Simulation summary

r2SCAN meta-GGA predicts that AgAu2PSe4 (space group I222) (at 1.5 GPa) has a wavenumber of the lowest-lying optical phonon at the Brillouin zone centre (negative if imaginary) of -46.38 cm-1.
EAM (force field) predicts that monoclinic PtAu3 (space group C2/m, monoclinic) (under biaxial strain of +2.4% in the (001) plane, other dimensions fixed) has a wavenumber of the lowest-lying optical phonon at the Brillouin zone centre (negative if imaginary) of 36.53 cm-1.
DFT (PBEsol) predicts that tetragonal ZrPd2Zn3 (space group P4mm, tetragonal) has a wavenumber of the lowest-lying optical phonon at the Brillouin zone centre (negative if imaginary) of 83.89 cm-1.
r2SCAN meta-GGA predicts that rhombohedral Nb2Mn3Ge (space group R-3m, rhombohedral) has a wavenumber of the lowest-lying optical phonon at the Brillouin zone centre (negative if imaginary) of 119.0 cm-1.
HSE06 hybrid DFT gives InNbO4 (space group P2/c) a wavenumber of the lowest-lying optical phonon at the Brillouin zone centre (negative if imaginary) of 119.1 cm-1.
PET-OMat-S (machine-learned potential) gives trigonal InGa5P3As3 (space group P3m1, trigonal) a wavenumber of the lowest-lying optical phonon at the Brillouin zone centre (negative if imaginary) of 34.59 cm-1.
optB88-vdW gives orthorhombic BaAg2SnS4 (space group I222, orthorhombic) a wavenumber of the lowest-lying optical phonon at the Brillouin zone centre (negative if imaginary) of 47.33 cm-1.
optB88-vdW predicts that VIr3 (space group Pm-3m) has a wavenumber of the lowest-lying optical phonon at the Brillouin zone centre (negative if imaginary) of 111.9 cm-1.
PET-OMAD-S (machine-learned potential) predicts that triclinic Lu5InWO12 (space group P1, triclinic) has a wavenumber of the lowest-lying optical phonon at the Brillouin zone centre (negative if imaginary) of 58.99 cm-1.
r2SCAN meta-GGA predicts that tetragonal InAl4N5 (space group I-4m2, tetragonal) has a wavenumber of the lowest-lying optical phonon at the Brillouin zone centre (negative if imaginary) of 121.4 cm-1, a ⟨ε_∞⟩ of 4.772, an isotropically averaged refractive index n(λ → ∞) of 2.184 and an optical birefringence (extraordinary minus ordinary) of 0.016. Experimentally, Al0.8In0.2N (alloy, P63mc) has an electronic permittivity of 4.8 (film, along c, 300 K, spectroscopic ellipsometry) and a size of the birefringence of 0.068 (film, at 413 nm, optically positive, spectroscopic ellipsometry).
r2SCAN meta-GGA gives monoclinic Ge5Si3 (space group Pm, monoclinic) (under biaxial strain of +3.6% in the (001) plane, other dimensions fixed) a wavenumber of the lowest-lying optical phonon at the Brillouin zone centre (negative if imaginary) of 73.21 cm-1.
vdW-DF3-opt2 gives Rb2NaAuO (space group P4/mmm) (remark: doubtful) a wavenumber of the lowest-lying optical phonon at the Brillouin zone centre (negative if imaginary) of -33.78 cm-1.
optB88-vdW gives hexagonal AgCu2 (space group P63/mmc, hexagonal) a wavenumber of the lowest-lying optical phonon at the Brillouin zone centre (negative if imaginary) of 30.88 cm-1.
rVV10 gives rhombohedral GeSb2S4 (space group R-3m, rhombohedral) (-2% equibiaxial strain in (0001)) a wavenumber of the lowest-lying optical phonon at the Brillouin zone centre (negative if imaginary) of 39.20 cm-1.
PET-OMAD-S+D3(BJ) (machine-learned potential) predicts that TiAs2S6 (space group R3) (-0.75% biaxial strain in the (0001) plane) has a wavenumber of the lowest-lying optical phonon at the Brillouin zone centre (negative if imaginary) of 74.56 cm-1.
PET-OMAD-S (machine-learned potential) gives rhombohedral Nb2V3Al (space group R-3m, rhombohedral) (-1.2% equibiaxial strain in (11-20)) a wavenumber of the lowest-lying optical phonon at the Brillouin zone centre (negative if imaginary) of 126.5 cm-1.
DFT-LDA gives trigonal SnGe5Se5Te (space group P3m1, trigonal) a wavenumber of the lowest-lying optical phonon at the Brillouin zone centre (negative if imaginary) of 37.84 cm-1.
r2SCAN meta-GGA predicts that cubic Cr4NiGaS8 (space group F-43m, cubic) (remark: doubtful: the run may have ended in a false, metastable or unconverged electronic or spin state) has a wavenumber of the lowest-lying optical phonon at the Brillouin zone centre (negative if imaginary) of -404.2 cm-1.
PET-MAD-S 1.6 (machine-learned potential) predicts that W3VCN (space group Imm2) (+3% biaxial strain in the (010) plane) has a wavenumber of the lowest-lying optical phonon at the Brillouin zone centre (negative if imaginary) of 55.63 cm-1.
PET-MAD-S 1.6 (machine-learned potential) gives monoclinic Pt2AgAu (space group P2/m, monoclinic) a wavenumber of the lowest-lying optical phonon at the Brillouin zone centre (negative if imaginary) of 63.66 cm-1.
PET-OMAD-S (machine-learned potential) gives tetragonal ReAlGe (space group P4/nmm, tetragonal) a wavenumber of the lowest-lying optical phonon at the Brillouin zone centre (negative if imaginary) of 116.7 cm-1.
r2SCAN meta-GGA predicts that Hg4BeS4Se (space group R3m) has a wavenumber of the lowest-lying optical phonon at the Brillouin zone centre (negative if imaginary) of 15.59 cm-1.
r2SCAN meta-GGA predicts that tetragonal WNi3In2 (space group P4/mmm, tetragonal) has a wavenumber of the lowest-lying optical phonon at the Brillouin zone centre (negative if imaginary) of 81.23 cm-1.
DFT (PBEsol) gives orthorhombic Hf2CrN (space group Immm, orthorhombic) (in the unit cell of Hf2TiN) a wavenumber of the lowest-lying optical phonon at the Brillouin zone centre (negative if imaginary) of 121.9 cm-1.